First-principles data

Crystal	Symmetry	Case	Method	Remark	Result	experimental value
CoCNO2H5Cl2	C2/c, no. 15	neutral V_N center, 48-atom supercell	hybrid DFT (HSE06)	doubtful	calculated widest gap near the Fermi level 1.839 eV	-
GaZn3Ba(100) surface	I4mm, no. 107	film thickness 4.5 Å	DFT (LDA)	-	work function 3.17 eV	-
NiPt3Ca2Ge4	P-4m2, no. 115	neutral V_Ge center (site 2 of 3), 30-atom supercell	HSEsol	-	density of states within about 0.4 eV of the Fermi level 0.428 states/eV per atom	-
NbCoSi	P4/nmm	-	DFT (r2SCAN)	-	lattice constant a 3.595 Å; lattice constant c 6.199 Å	-
Na2CoSnO4	P2/m	F substituting for O (3-fold site), 1 in 16	DFT (r2SCAN)	-	net spin moment of the cell 11.06 μB; largest spin moment on one atom 2.497 μB	-
NbZr2HfN4(11-20) surface	R3m, no. 160	film thickness 4.8 Å	DFT (PBEsol)	-	density of states within about 0.2 eV of the Fermi level 0.574 states/eV per atom	-
CoFeCaC2	I-4m2, no. 119	Sr_Ca center, 1-in-5 replacement	DFT (PBEsol)	-	density of states within about 0.4 eV of the Fermi level 0.424 states/eV per atom	-
1T-SnSe2	P-3m1	Hf substituting for Sn, 16.7% Hf	HISS	-	calculated widest gap near the Fermi level 1.345 eV; calculated gap between filled and empty levels 1.345 eV	undoped SnSe2 (P-3m1): band gap 1.23 eV (piezoreflectance and absorption)
ZrNiGe	Pnma	(010) surface, 5.8 Å film	DFT (r2SCAN)	-	work function 4.30 eV	-
BiSc4Te2S	Pmmm, no. 47	-	PET-OMat-S (machine-learned potential)	-	shear modulus (Hill average) 29.56 GPa; Young's modulus (Hill average) 77.22 GPa; highest zone-centre vibration of the computed cell 271.4 cm⁻¹; Poisson's ratio (Hill average) 0.306; longitudinal speed of sound in a polycrystal 4.267 km/s; transverse speed of sound in a polycrystal 2.255 km/s	-
Pt3CeB	Pm-3m, no. 221	-	v2-sregTM	doubtful: the average over energy may be far from the value at the Fermi level itself, and can even change the other way	density of states within about 0.4 eV of the Fermi level 1.263 states/eV per atom	-
Ag7Pd3	P-1, no. 2	Pt_Ag center (site 3 of 4), 1-in-21 replacement	hybrid DFT (HSE06)	doubtful: it includes the strain energy of another functional's geometry	substitution energy 0.11 eV	-
MoWNb	I4mm, no. 107	-	DFT (r2SCAN)	-	lattice constant a 3.196 Å; lattice constant c 9.644 Å; density 12.56 g/cm³; mean distance to the nearest neighbour 2.749 Å; shortest distance between two atoms 2.731 Å	-
Tl2RuCl2Br4	C2/m	(110) surface, 22.6 Å film	DFT (r2SCAN)	-	net moment 0.22 μB/atom	-
TeSe(001) surface	P212121, no. 19	film thickness 11.0 Å	hybrid DFT (HSE06)	-	work function 5.08 eV	-
Ga8TeSe3S4	Pm, no. 6	-	DD-r2SCANH	-	calculated widest gap near the Fermi level 2.287 eV; calculated gap between filled and empty levels 2.287 eV	-